formula & space group & system & theory & remark & result & experiment \\
\hline
C$_{6}$H$_{11}$NO$_{5}$ & P1 & - & r2SCAN+D3(BJ) & - & V/N 7.9 Å3/atom & volume 8.15 Å³/atom (150 K, diffraction) \\
SnTe & I4$_{1}$md & - & LDA & - & V/N 31.2 Å3/atom & SnTe (Fm-3m): volume 31.11 Å³/atom (diffraction) \\
C$_{18}$H$_{10}$Cl$_{2}$O$_{2}$Se$_{2}$ & P-1 & - & r2SCAN+D3(BJ) & - & V/N 11.3 Å3/atom & - \\
Nb$_{2}$Ru$_{7}$Co & P3m1 & - & r²SCAN & - & magnetic moment per atom 0.13 μB/atom & - \\
Sc$_{2}$AlB$_{2}$N$_{5}$ & R3m & at 1.5 GPa & LDA & - & near-Fermi-level density of states (DOS, window half-width ≈ 0.2 eV) 0.420 states/eV per atom & - \\
Sn$_{2}$H$_{2}$Cl$_{4}$ & P2$_{1}$/c & at 1.5 GPa & LDA & - & V/N 20.4 Å3/atom & - \\
CaMn$_{2}$O$_{5}$ & Pmmn & - & PBEsol+SOC & - & largest single-site spin moment (m$_{max}$) 2.514 Bohr magnetons; largest single-atom μ$_{orb}$ (magnitude) 0.025 Bohr magnetons & - \\
Pt2SnGeSe2 & P21 & -4.5% biaxial strain in the (001) plane, other dimensions held & HSE & - & calculated VBM–CBM gap 1.02 eV & - \\
SnC6Si & Amm2 & +2% uniaxial strain along [010] & r2SCAN+rVV10 & - & 193 nm refractive index 1.085; imaginary refractive index (193 nm) 0.932 & - \\
Mg$_{4}$CdHgCu$_{2}$Se$_{8}$ & Pm & - & PET-MAD-S 1.6 (machine-learned potential) & - & E$_{form}$ -0.85 eV atom⁻¹ & - \\
Al$_{2}$SeS & P2$_{1}$/m & same cell size and shape as Ga$_{2}$SeS & r2SCANh & - & calculated VBM–CBM gap 1.97 eV & - \\
Zr$_{2}$S$_{3}$Se & Fmm2 & at 12 GPa & rVV10 & - & a 6.043 Å; b-axis length 8.910 Å; cell parameter along the c axis 7.860 Å; ρ 5.613 g/cm³; avg. NN distance r$_{NN}$ 2.511 Å; shortest Se–neighbor distance in the first coordination shell 2.364 Å & - \\
HfNi$_{5}$As & P4/mmm & - & HSE & doubtful: it includes the strain energy of another functional's geometry & E$_{form}$ -0.42 eV atom⁻¹ & - \\
Cs$_{3}$K$_{3}$H$_{4}$F$_{2}$ & C2 & - & HSE & doubtful & direction-averaged hole mass m$_{h}$ (harmonic mean) 1.342 m₀ & - \\
Pt$_{2}$Ge$_{3}$ & P6$_{3}$/mmc & - & rSCAN & - & calculated VBM–CBM gap 0.00 eV & - \\
Cd$_{2}$Pb & Fm-3m & - & vdW-DF-cx & - & near-Fermi-level density of states (DOS, window half-width ≈ 0.2 eV) 0.307 states/eV per atom; avg. Fermi velocity v$_{F}$ 9.865 10⁵ m/s; single-crystal elastic constant C11 40.78 GPa; single-crystal elastic constant C12 42.54 GPa; single-crystal elastic constant C44 0.32 GPa & - \\
Ti4Mn3Fe & I4/mmm & I4/mmm order with 50% unlike pairs & r²SCAN & - & E$_{form}$ -0.10 eV atom⁻¹ & - \\
BaAu$_{3}$Si & P4/nmm & - & WC & - & near-Fermi-level density of states (DOS, window half-width ≈ 0.2 eV) 0.494 states/eV per atom & - \\
Ga$_{7}$P$_{2}$As$_{2}$Sb$_{3}$ & R3m & - & r²SCAN & - & V/N 24.6 Å3/atom & - \\
La6IrO12 & R-3 & - & r²SCAN & - & V/N 16.0 Å3/atom & - \\
UAuAs$_{2}$ & P4/nmm & - & SCAN+rVV10 & doubtful: it includes the strain energy of another functional's geometry & E$_{form}$ -0.41 eV atom⁻¹ & - \\
Sc$_{2}$In$_{3}$YN$_{6}$ & P3m1 & - & SevenNet-l3i5 (machine-learned potential) & - & isotropic shear modulus μ (Hill approximation) 87.61 GPa; VRH Young's modulus 225.2 GPa; single-crystal elastic constant C11 308.7 GPa; single-crystal elastic constant C12 122.0 GPa; single-crystal elastic constant C13 104.0 GPa; single-crystal elastic constant C33 295.3 GPa & - \\
V$_{3}$Cr$_{3}$Ge$_{2}$ & R32 & (0001) in-plane biaxial strain of -1.6% & OFR2 & - & near-Fermi-level density of states (DOS, window half-width ≈ 0.2 eV) 0.482 states/eV per atom & - \\
GaSe & P6$_{3}$/mmc & - & GGA-PBEsol & - & near-Fermi-level density of states (DOS, window half-width ≈ 0.2 eV) 0.391 states/eV per atom; avg. Fermi velocity v$_{F}$ 6.764 10⁵ m/s; total energy with respect to the I4/mmm structure 85.35 meV per atom & - \\
BaAg$_{2}$As$_{2}$ & I4/mmm & at 2 GPa & TM & - & calculated VBM–CBM gap 0.00 eV & - \\
ScIrRuB$_{2}$ & I-4m2 & - & RPA@r2SCAN & - & E$_{form}$ -0.57 eV atom⁻¹ & - \\
ZrSnPtTe$_{6}$ & Cm & same cell size and shape as TiSnPtTe$_{6}$ & HSE & - & calculated minimum vertical band gap 0.880 eV & - \\
SnReS4 & C2/m & at 6 GPa & rSCAN & - & calculated VBM–CBM gap 0.00 eV & - \\
RuCo$_{2}$NiAl$_{2}$ & P3m1 & at 7.5 GPa & r²SCAN & - & V/N 11.4 Å3/atom & - \\
NaLuRhSb & P-42m & - & HSE & doubtful: it includes the strain energy of another functional's geometry & relative energy vs. F-43m ordering 152.9 meV per atom & - \\
PdSe & R-3m & - & HSE & - & calculated VBM–CBM gap 0.00 eV & PdSe (P42/m): band gap 0.2 eV (thermal gap) \\
ZrTe$_{5}$ & Cmcm & -1.5% axial strain in the [001] direction & LDA & - & V/N 31.8 Å3/atom & - \\